| formula | space group | case | functional | remark | result | experimental value |
|---|---|---|---|---|---|---|
| triclinic La2W2O9 | - | molybdenum atom occupying a lanthanum lattice site (Mo_La) (site 1 of 2), 1/4 substitution | GGA-PBEsol | - | M_tot per cell 3 μ_B; maximum spin magnetic moment on a single atom 1.588 μ_B | - |
| intermetallic FeIr2Ni(100) slab | No. 119 | 7.3 Å thick film | SevenNet-l3i5 (machine-learned potential) | - | surface energy 2.33 J/m² | - |
| W3Mo3Cr2N8 | P3m1 | C substituting for N (site 8 of 8), 12.5% C | DFT-LDA | - | average DOS within approximately ±0.4 eV of the Fermi level 0.474 states/eV per atom | - |
| TaW3S7Se | Pm | Cl substituting for S (site 5 of 7), 1 in 28 | r²SCAN+D3(BJ) | - | average DOS within approximately ±0.4 eV of the Fermi level 0.188 states/eV per atom | - |
| Ir3Sn7 | Im-3m | Ni substituting for Ir, 1 in 12 | HSE | - | average DOS within approximately ±0.4 eV of the Fermi level 0.208 states/eV per atom | - |
| tungsten chromium nitride W5CrN6 | No. 156 | neutral tungsten-on-chromium antisite defect (W_Cr), 48 atoms per supercell, pure elements as reference | SevenNet-0 (machine-learned potential) | - | defect formation energy 0.49 eV | - |
| intermetallic La3NiSn(10-10) slab | No. 194 | 19.2 Å thick film | r²SCAN+rVV10 | - | WF 3.11 eV | - |
| TiSn4S8Se2 | No. 12 | freestanding sheet, number of layers: 2 | TM | - | CBM depth below vacuum 5.75 eV | - |
| rubidium potassium silver antimonide Rb3K2AgSb2 | No. 166 | - | sX-LDA | - | computed smallest valence-to-conduction band gap at the same k-point 1.087 eV | - |
| tantalum gallium carbide Ta4Ga2C | No. 55 | (100) facet, 7.2 Å thick film | r²SCAN | - | surface energy 2.44 J/m² | - |
| ordered In0.5Ga0.5S0.5Se0.5(110) slab | No. 31 | 11.8 Å thick film | DFT-LDA | doubtful: the cells may differ in a second way, such as a distortion that only some of them made, so their differences needn't come from the stated change | IP 5.65 eV | - |
| intermetallic IrCo4(100) slab | No. 87 | 8.4 Å thick film | GGA-PBEsol | - | net spin moment 1.44 μB/atom | - |
| antiperovskite Ni3InN | - | aluminum atom occupying an indium lattice site (Al_In), 1/8 substitution | r²SCAN+SOC | - | substitution energy E_sub -0.62 eV | - |
| intermetallic Ni2AgIn2 | No. 164 | - | PET-OMat-S (machine-learned potential) | - | lowest zone-centre optic mode frequency (negative when imaginary) 55.47 cm^-1 | - |
| W2ReO9 | Cmmm | Ta substituting for W, 1 in 4 | GGA-PBEsol | - | substitution energy E_sub -1.68 eV | - |
| magnesium platinum arsenide MgPtAs | No. 216 | (110) facet, 12.8 Å thick film | vdW-DF3-opt2 | doubtful: it includes the strain energy of another functional's geometry | surface energy 1.02 J/m² | - |
| CaPt2GeSi(100) slab | No. 129 | 12.7 Å thick film | r²SCAN+SOC | - | WF 4.05 eV | - |
| SrIn2Bi | Pmmn | (001) surface, 15.2 Å film | MS0 | doubtful: it includes the strain energy of another functional's geometry | surface energy 0.47 J/m² | - |
| michenerite (PdBiTe) | - | - | GGA-PBEsol | - | mean atomic volume 24.5 Å^3/atom | - |
| Pb6SSe2Te3 | No. 1 | arsenic atom occupying a tellurium lattice site (As_Te) (site 2 of 3), 1/6 substitution | mBEEF | doubtful: it includes the strain energy of another functional's geometry | substitution energy E_sub 1.19 eV | - |
| Heusler FeCo2Ga | - | zirconium atom occupying a gallium lattice site (Zr_Ga), 1/8 substitution | GGA-PBEsol | - | substitution energy E_sub 0.95 eV | - |
| L12 AuCu3 | No. 221 | - | r²SCAN | - | unit cell dimension a 3.737 Å | a = 3.746 Å (polycrystal, X-ray diffraction) |
| calcium tin sulfide CaSn2S5 | No. 59 | - | N12 | doubtful: it includes the strain energy of another functional's geometry | ΔH_f -0.69 eV/atom | - |
| Ni3Au2Zn3 | P-4m2 | - | r²SCAN | - | average DOS within approximately ±0.4 eV of the Fermi level 0.538 states/eV per atom | - |
| Sc2BiSbSe6 | No. 8 | - | r²SCAN+D3(BJ) | - | average bond length from Bi to its 6 closest atoms 2.941 Å; average bond length from Sb to its 6 closest atoms 2.915 Å | - |
| UNi2 | P63/mmc | - | SevenNet-0 (machine-learned potential) | - | mean atomic volume 14.3 Å^3/atom | volume 14.69 Å³/atom (diffraction) |
| platinum indium phosphide Pt8In2P | No. 123 | neutral phosphorus-on-platinum antisite defect (P_Pt) (site 3 of 3), cell size N_atoms = 33 | mBEEF | - | average DOS within approximately ±0.4 eV of the Fermi level 0.343 states/eV per atom | - |
| ordered PbS0.25Se0.75 | No. 25 | neutral lead vacancy (V_Pb) (site 1 of 3), cell size N_atoms = 32 | HSE | - | computed largest spacing between adjacent energy levels near the Fermi level 0.683 eV; computed gap between the highest occupied and lowest unoccupied levels 0.000 eV; maximum spin magnetic moment on a single atom 0.000 μ_B | - |
| ordered GaSe0.75S0.25 | No. 31 | neutral sulfur vacancy (V_S), 32 atoms per supercell, pure elements as reference | r²SCAN+D3(BJ) | - | defect formation energy 3.57 eV | - |
| Co2Ge | - | (100) film, about 7 Å thick | HISS | - | net spin moment 1.02 μB/atom | - |
| Cs2SiH2F4 | C2/m | (010) surface, 11.8 Å film | GGA-PBEsol | - | CBM depth below vacuum 1.50 eV | - |
| RuCoNiCu2Al5 | No. 38 | - | HSE | - | average DOS within approximately ±0.4 eV of the Fermi level 0.216 states/eV per atom; spin polarisation near the Fermi level 5.44 %; maximum spin magnetic moment on a single atom 1.444 μ_B; RuNi2Cu2Al5–RuCo2Cu2Al5 mixing energy (Amm2 endmembers as reference) -0.395 meV atom⁻¹ | - |